sulvanite-type copper niobium selenide was studied in RPBE, where its length of lattice vector a equals 5.832 Å. Experimentally, it has a = 5.654 Å (powder).